When a Ge-for-Ga substitution (next to 1 Ga and 3 Te) in ordered GaTe0.5Se0.5 [No. 187] (substituted fraction x = 1/16) is calculated with PBE+D3(BJ), the length of lattice vector a is 3.942 angstrom, the c is 16.28 angstrom, the average nearest-neighbor distance at the 4-coordinate dopant site is 2.623 angstrom and the change in average atomic volume is -0.355 %. We ran r2SCAN on Si substituting for As in SrCu4As2 [R-3m] (25% Si) and found that its length of lattice vector a is 4.128 angstrom, its c is 23.84 angstrom, its average nearest-neighbor distance at the 10-coordinate dopant site is 2.716 angstrom and its change in average atomic volume is -0.600 %. We ran r2SCAN on cubic AlP and found that its length of lattice vector a is 5.481 angstrom, its mass per unit volume is 2.338 g/cc, its average nearest-neighbour interatomic distance is 2.373 angstrom and its average distance d_avg from P to the 4 nearest atoms is 2.373 angstrom. In the lab, AlP (F-43m) shows a = 5.451 Å (sphalerite, 298 K) and a density of 2.424 g/cm³ (zincblende, calculated from crystal structure). We ran PBE+D3(BJ) on Hf3S2Se2Te2 [No. 12] and found that its length of lattice vector a is 13.94 angstrom, its length of lattice vector b is 3.719 angstrom, its c is 9.334 angstrom, its mass per unit volume is 7.340 g/cc, its average nearest-neighbour interatomic distance is 2.623 angstrom and its conventional unit cell angle β is 108.8 deg. We ran PBE on ordered AlAs0.5P0.5 [No. 115] and found that its length of lattice vector a is 3.976 angstrom and its c is 5.621 angstrom. When YBCO (YBa2Cu3O7) is calculated with r2SCAN, the length of lattice vector a is 3.811 angstrom, the length of lattice vector b is 3.873 angstrom and the c is 11.64 angstrom. Measurements on YBa2Cu3O7 (Pmmm) find a = 3.82, b = 3.88, c = 11.662 Å (diffraction, on the paper's own axes). We ran PBE on NbVO4 [No. 44] and found that its length of lattice vector a is 4.001 angstrom, its length of lattice vector b is 6.212 angstrom, its c is 8.721 angstrom, its mass per unit volume is 3.184 g/cc, its average nearest-neighbour interatomic distance is 1.877 angstrom and its closest atom–atom distance is 1.843 angstrom. When Al substituting for Ge in Sn2GeSiO8 [P2] (1 in 4) is calculated with PBEsol, the length of lattice vector a is 4.506 angstrom, the length of lattice vector b is 5.465 angstrom, the c is 4.923 angstrom, the average nearest-neighbor distance at the 6-coordinate dopant site is 1.900 angstrom and the change in average atomic volume is -0.033 %. We ran PBE+D3(BJ) on a Cl-for-Se substitution (next to 1 Pt and 2 Sn) in PtSn3S6Se2 [No. 1] (substituted fraction x = 1/4) and found that its length of lattice vector a is 3.677 angstrom, its length of lattice vector b is 6.391 angstrom, its c is 11.80 angstrom, its average nearest-neighbor distance at the 3-coordinate dopant site is 2.729 angstrom and its change in average atomic volume is -0.070 %. We ran PBE on CdPb5Te6 [No. 2] and found that its length of lattice vector a is 4.596 angstrom, its length of lattice vector b is 7.955 angstrom and its c is 12.14 angstrom. We ran PBE on Nb2CN [No. 25] and found that its length of lattice vector a is 2.868 angstrom, its length of lattice vector b is 3.014 angstrom and its c is 5.203 angstrom. When a Ca-for-Sc substitution (site 2 of 2) in Y3Sc4N7 [No. 12] (12.5% Ca-doped) is calculated with r2SCAN, the length of lattice vector a is 11.03 angstrom, the length of lattice vector b is 3.341 angstrom, the c is 9.973 angstrom, the average nearest-neighbor distance at the 6-coordinate dopant site is 2.437 angstrom and the change in average atomic volume is 1.861 %. We ran PBEsol on a Cd-for-In substitution in Cu3InO2 [No. 166] (substituted fraction x = 1/4) and found that its length of lattice vector a is 5.724 angstrom, its c is 9.718 angstrom, its average nearest-neighbor distance at the 2-coordinate dopant site is 2.413 angstrom and its change in average atomic volume is -0.818 %. We ran r2SCAN on a Pb-for-Ga substitution in ordered In0.5Ga0.5N [No. 122] (substituted fraction x = 1/8) and found that its length of lattice vector a is 4.827 angstrom, its c is 9.510 angstrom, its average nearest-neighbor distance at the 4-coordinate dopant site is 2.214 angstrom and its change in average atomic volume is 3.193 %. We ran PBEsol on a Si-for-Ga substitution (site 3 of 3) in AlGa5P6 [No. 8] (20% Si-doped) and found that its length of lattice vector a is 6.654 angstrom, its length of lattice vector b is 11.50 angstrom, its c is 6.574 angstrom, its average nearest-neighbor distance at the 4-coordinate dopant site is 2.276 angstrom and its change in average atomic volume is -1.648 %. We ran PBE on hexagonal La2O3 [No. 164] and found that its length of lattice vector a is 3.938 angstrom and its c is 6.182 angstrom. Measurements on it find a = 3.94, c = 6.14 Å (D5_2 type). We ran PBEsol on a Zn-for-Al substitution in Al2PbS4 [No. 66] (substituted fraction x = 1/8) and found that its length of lattice vector a is 5.942 angstrom, its length of lattice vector b is 10.22 angstrom, its c is 10.24 angstrom, its average nearest-neighbor distance at the 4-coordinate dopant site is 2.339 angstrom and its change in average atomic volume is -1.362 %. When ordered Ge0.25Si0.75C [No. 156] is calculated with PBEsol, the length of lattice vector a is 3.115 angstrom and the c is 10.20 angstrom. When a Co-for-Mn substitution in Ti2FeMnO6 [No. 146] (substituted fraction x = 1/4) is calculated with PBEsol, the length of lattice vector a is 4.999 angstrom, the c is 13.88 angstrom, the average nearest-neighbor distance at the 6-coordinate dopant site is 2.048 angstrom and the change in average atomic volume is -1.047 %. We ran PBE on Zr3Si3N8 [No. 146] and found that its length of lattice vector a is 9.297 angstrom and its c is 6.747 angstrom. We ran PBE on Sn substituting for Ge in SiGe [Imm2] (1 in 16) and found that its length of lattice vector a is 3.985 angstrom, its length of lattice vector b is 6.893 angstrom, its c is 6.903 angstrom, its average nearest-neighbor distance at the 4-coordinate dopant site is 2.596 angstrom and its change in average atomic volume is 1.457 %. When a Br-for-Se substitution in ordered NaAgSe0.5Te0.5 [No. 99] (substituted fraction x = 1/4) is calculated with r2SCAN, the length of lattice vector a is 4.451 angstrom, the c is 7.573 angstrom, the average nearest-neighbor distance at the 9-coordinate dopant site is 3.341 angstrom and the change in average atomic volume is 5.952 %. We ran PBE on a Ge-for-As substitution (site 2 of 3) in ordered In0.5Ga0.5P0.5As0.5 [No. 6] (substituted fraction x = 1/6) and found that its length of lattice vector a is 5.946 angstrom, its length of lattice vector b is 4.074 angstrom, its c is 12.39 angstrom, its average nearest-neighbor distance at the 4-coordinate dopant site is 2.575 angstrom and its change in average atomic volume is 0.070 %. We ran PBEsol on ordered PtSe0.5Te1.5 [No. 8] and found that its length of lattice vector a is 12.23 angstrom, its length of lattice vector b is 3.975 angstrom, its c is 6.875 angstrom, its mass per unit volume is 10.23 g/cc, its average nearest-neighbour interatomic distance is 2.625 angstrom and its conventional unit cell angle β is 124.2 deg. When GaAl2N3 [Pmmm] is calculated with PBE, the length of lattice vector a is 2.927 angstrom, the length of lattice vector b is 4.142 angstrom and the c is 8.791 angstrom. When TiWSe4 [No. 187] is calculated with rev-vdW-DF2, the length of lattice vector a is 3.382 angstrom and the c is 12.90 angstrom. When an In-for-Sb substitution (site 3 of 3) in BiSbTe2 [No. 156] (substituted fraction x = 1/9) is calculated with PBE+D3(BJ), the length of lattice vector a is 4.350 angstrom, the c is 23.65 angstrom, the average nearest-neighbor distance at the 3-coordinate dopant site is 2.901 angstrom and the change in average atomic volume is 0.007 %. We ran PBE on Hf substituting for Y (site 3 of 3) in Y3ScO6 [R3] (1 in 9) and found that its length of lattice vector a is 5.683 angstrom, its c is 14.84 angstrom, its average nearest-neighbor distance at the 6-coordinate dopant site is 2.137 angstrom and its change in average atomic volume is -1.056 %. When CdGa4As4S [R3m] is calculated with r2SCAN, the length of lattice vector a is 4.021 angstrom, the c is 49.76 angstrom, the mass per unit volume is 5.171 g/cc, the average nearest-neighbour interatomic distance is 2.437 angstrom and the closest atom–atom distance is 2.304 angstrom. We ran PBE+D3(BJ) on a Cl-for-Se substitution (next to 6 Bi) in InBi3S3Se3 [No. 8] (substituted fraction x = 1/9) and found that its length of lattice vector a is 7.072 angstrom, its length of lattice vector b is 4.009 angstrom, its c is 18.63 angstrom, its average nearest-neighbor distance at the 6-coordinate dopant site is 3.143 angstrom and its change in average atomic volume is 0.783 %. When tetradymite-type Sb2SeTe2 is calculated with PBE+D3(BJ), the length of lattice vector a is 4.188 angstrom, the c is 29.31 angstrom, the mass per unit volume is 6.465 g/cc, the average nearest-neighbour interatomic distance is 2.987 angstrom and the mean interlayer d-spacing is 9.768 angstrom. As measured, Sb2SeTe2 (R-3m) has a = 4.188, c = 29.937 Å (302 K, diffraction). We ran PBEsol on a Hg-for-Al substitution in AlGaNAs [No. 160] (substituted fraction x = 1/7) and found that its length of lattice vector a is 3.528 angstrom, its c is 18.23 angstrom, its average nearest-neighbor distance at the 3-coordinate dopant site is 2.509 angstrom and its change in average atomic volume is 2.283 %.